Compound & Symmetry & System & Method & Remark & Result & expt. \\
\hline
orthorhombic BaCuInS₃ & Cmcm, No. 63 & - & PET-OMAD-S (machine-learned potential) & without LO-TO splitting & maximum zone-center phonon frequency (no LO-TO splitting) 276 cm^-1 & - \\
monoclinic PdPtS₆Sn₂ & Cm, No. 8 & - & HSE12 & - & calculated min. direct gap 2.650 eV & - \\
tetragonal Cd₅SeTe₄ & I-4m2, No. 119 & - & LDA & - & harmonic mean of the directional hole effective masses 0.104 m_e & - \\
tetragonal Ag₂F₃ & P4/mmm, No. 123 & - & HSE06 & doubtful: it includes the strain energy of another functional's geometry & E − E(R-3c) 22.55 meV per atom & - \\
rhombohedral Al₁₀TaTi & R-3, No. 148 & under biaxial strain of -1.5% in the (11-20) plane, other dimensions fixed & r²SCAN & - & calculated VBM–CBM gap 0.00 eV & - \\
tetragonal Al₄Co₅Nb₂Ni & I4/mmm, No. 139 & - & r²SCAN+rVV10 & - & cell volume per atom 12.1 A^3/atom & - \\
cubic InIrMn₂ & F-43m, No. 216 & - & RPA@PBEsol & doubtful: it includes the strain energy of another functional's geometry & enthalpy of formation -0.15 eV/atom & - \\
triclinic C₁₈H₈B₂N₄O₄ & P-1, No. 2 & - & CHGNet 0.3.0+D3(BJ) (machine-learned potential) & - & lowest zone-center optical phonon frequency (negative if imaginary) 32.30 cm^-1 & - \\
orthorhombic Nb₅Pb & Cmmm, No. 65 & (010)-plane biaxial strain: +1% & r²SCAN & - & cell volume per atom 19.1 A^3/atom & - \\
rhombohedral Mg₃O₈V₂Zn & R-3m, No. 166 & uniaxial [0001] strain of +1.2% & MACE-MPA-0 (machine-learned potential) & - & strain energy 0.962 meV per atom; uniaxial normal stress (compression negative) 2.377 GPa & - \\
hexagonal Al₂P₂Sr & P6₃/mmc, No. 194 & - & TM & - & strong-absorption onset (α = 10 μm⁻¹) 1.805 eV; reflectance at 589 nm 35.50 %; refractive index at a wavelength of 589 nm 3.849; extinction coefficient κ (λ = 589 nm) 0.596; refractive index at a wavelength of 193 nm 1.101; extinction coefficient κ (λ = 193 nm) 2.290 & - \\
VCuO2 & P63/mmc & on the lattice of ScCuO2 & r²SCAN+SOC & - & net magnetization 0.50 Bohr magnetons per atom & - \\
rhombohedral Pt₇Ta₆ & R-3m, No. 166 & - & PET-OMat-S (machine-learned potential) & - & G_Hill 55.03 GPa; Young's modulus E in the Hill approximation 153.2 GPa; elastic modulus C11 408.5 GPa; elastic modulus C12 181.9 GPa; elastic modulus C13 126.0 GPa; elastic modulus C33 433.9 GPa & - \\
monoclinic Br₂ISc & C2/m, No. 12 & - & r²SCAN & doubtful & harmonic mean of the directional hole effective masses 0.839 m_e & - \\
cubic BaHgSiSr & F-43m, No. 216 & - & BEEF-vdW & doubtful: the gap is so narrow that the bands may be crossed or inverted & calculated min. direct gap 0.512 eV & - \\
tetragonal Bi₃O₂S₃ & I4/mmm, No. 139 & P = 3 GPa & r²SCAN+D3(BJ) & - & cell volume per atom 19.7 A^3/atom & Bi3O2S3 (I4/mmm) at ambient pressure: volume 20.31 Å³/atom (diffraction) \\
tetragonal Pb₂Se₅SnZn₂ & I4/mmm, No. 139 & P = 4 GPa & r²SCAN & - & cell volume per atom 23.5 A^3/atom & - \\
cubic CHf₃Mg & Pm-3m, No. 221 & - & PET-MAD-S 1.6 (machine-learned potential) & - & lowest zone-center optical phonon frequency (negative if imaginary) 127.1 cm^-1 & - \\
Na5CuO2Te & P4/mmm & +3.6% shear strain between [100] and [001] & r²SCAN & - & strain energy 0.833 meV per atom; shear stress 0.385 GPa & - \\
monoclinic C₄H₆ & C2/m, No. 12 & (001)-plane biaxial strain: -0.75% & HSE06+D3(BJ) & - & calculated VBM–CBM gap 6.08 eV & - \\
tetragonal InMgNiPt & P4/mmm, No. 123 & - & r²SCAN & - & electronic density of states near the Fermi level (within about 0.4 eV) 0.387 states/eV per atom & - \\
Sn2GeSe3 & C2/c & - & HSE06 & - & calculated VBM–CBM gap 0.00 eV & - \\
trigonal F₆MnNa₂ & P-31m, No. 162 & opposite spins on successive (11-20) layers & PBEsol & - & net magnetization 0.00 Bohr magnetons per atom & - \\
orthorhombic CaCuO₂ & Cmmm, No. 65 & - & PBEsol+DMFT & - & largest paramagnetic-state d-shell local moment at long times 0.775 Bohr magnetons; max. d-shell μ_inst 0.913 Bohr magnetons & - \\